Simulation summary

When orthorhombic ordered InSb0.5As0.5 [Pmm2, no. 25] is calculated with PET-OMAD-S+D3(BJ) (machine-learned potential), the volume is 30.3 Å³ per atom.
When orthorhombic Ga4As3Bi [Pmm2, no. 25] (+1.5% (001) biaxial strain, out-of-plane dimension fixed) is calculated with SevenNet-0 (machine-learned potential), the energy relative to the unstrained cell is 3.467 meV/atom and the mean in-plane stress, positive in tension is 1.391 GPa.
We ran r2SCAN on monoclinic AlCo [C2/m, no. 12] and found that its net magnetic moment is 0.48 μB per atom.
We ran PBEsol+D3 on cubic perovskite AlBiO3 [Pm-3m, no. 221] (P = 5 GPa) (remark: doubtful) and found that its hole mass (harmonic mean over directions) is 1.248 m_e.
When TaNbN2 [Imm2] is calculated with rev-vdW-DF2, the calculated band gap is 0.37 eV.
We ran vdW-DF-C09 on a sheet of WS2 and found that its calculated band gap is 0.00 eV.
We ran MACE-MPA-0 (machine-learned potential) on trigonal ordered In0.5Ga0.5Sb [P3m1, no. 156] ((10-10)-plane biaxial strain: -2.4%) and found that its volume is 32.0 Å³ per atom.
As measured, ZrO2 (Pca21) has a volume of 11.28 Å³/atom (diffraction). We ran PBEsol on ZrO2 [Pca21] and found that its volume is 11.2 Å³ per atom.
We ran PBEsol on cubic LiIn3 [Pm-3m, no. 221] and found that its Poisson's ratio (Hill average) is 0.353, its longitudinal speed of sound in a polycrystal is 3.042 km/s, its transverse speed of sound in a polycrystal is 1.449 km/s and its elastic Debye temperature is 172.6 K.
When orthorhombic SrPbZr2O6 [Pmm2, no. 25] is calculated with MACE-MPA-0+D3(BJ) (machine-learned potential), the formation energy is -3.04 eV per atom.
When an atomically thin sheet of NbTe2 is calculated with MACE-MPA-0 (machine-learned potential), the mean in-plane Young's modulus of the sheet is 58.25 N/m.
When orthorhombic Fe2PtNi [Pmmm, no. 47] ((010)-plane biaxial strain: +0.8%) is calculated with LDA, the density of states within about 0.2 eV of the Fermi level is 0.747 states/eV per atom, the mean Fermi velocity is 3.416 10⁵ m/s, the spin polarisation near the Fermi level is -28.09 % and the largest spin moment on one atom is 2.579 μB.
We ran SevenNet-l3i5 (machine-learned potential) on CsCl-type CaCd and found that its formation energy is -0.36 eV per atom.
We ran r2SCAN+D3(BJ)-ATM on InGaAl2N4 [I-4] and found that its calculated smallest direct gap is 2.593 eV.
Experimentally, Au2Pb (Fd-3m) has a volume of 20.75 Å³/atom (diffraction). We ran PBE on Au2Pb [Fd-3m] and found that its volume is 22.3 Å³ per atom.
When Fe3Ir3AsP2 [Pm] is calculated with LDA (remark: doubtful: it includes the strain energy of another functional's geometry), the formation energy is -0.22 eV per atom.
We ran LDA on monoclinic ZrTa3Si4 [Pm, no. 6] and found that its density of states within about 0.2 eV of the Fermi level is 0.542 states/eV per atom.
When tetragonal Cr3SiP [P-421m, no. 113] is calculated with r2SCAN+rVV10 (remark: doubtful), the density of states within about 0.2 eV of the Fermi level is 0.439 states/eV per atom, the spin polarisation near the Fermi level is 52.50 % and the largest spin moment on one atom is 2.506 μB.
When EuH2 (Pnma) is measured, the volume is 14.20 Å³/atom (diffraction). We ran PBE+U on cubic EuH2 [Fm-3m, no. 225] and found that its volume is 16.0 Å³ per atom.
We ran RPBE on rhombohedral Li7SbO6 [R3, no. 146] (+2.4% [1-100]/[11-20] shear strain) (remark: doubtful) and found that its hole mass (harmonic mean over directions) is 4.726 m_e.
As measured, unstrained Ag3Sn (Pmmn) has a volume of 18.49 Å³/atom (diffraction). When ε-Ag3Sn ((001)-plane biaxial strain: +0.8%) is calculated with PBEsol, the volume is 18.3 Å³ per atom.
We ran WC on rhombohedral GdInN2 [R-3m, no. 166] (+3% (0001) biaxial strain, out-of-plane dimension fixed) and found that its largest spin moment on one atom is 6.902 μB.
We ran r2SCAN on rhombohedral K4ZnP2 [R-3m, no. 166] (+1.5% [0001]/[1-100] shear strain) (remark: doubtful) and found that its hole mass (harmonic mean over directions) is 2.699 m_e.
When P-AuBr (uniaxially strained by -2.25% along [100], zero transverse strain) is calculated with PBE+D3(BJ), the mean distance to the nearest neighbour is 2.495 Å, the shortest distance from Br to its first shell of neighbours is 2.495 Å and the longest distance from Br to its first shell of neighbours is 2.495 Å.